We ran HSE06+D3 on Na3AlF6 (sodium aluminum hexafluoride) [P21/c] and found that its lattice constant a is 5.323 Å, its lattice constant b is 5.556 Å, its lattice constant c is 9.303 Å and its cell angle β is 124.54 degrees. As measured, Na3AlF6 (P21/c) has a = 5.414 Å (monoclinic alpha phase, 295 K, P21/n setting, diffraction, on the paper's own axes).